rhombohedral germanium monotelluride by SCAN → formation energy per atom -0.04 eV atom⁻¹ [experiment: formation enthalpy -49.6 kJ/mol (at 298 K)]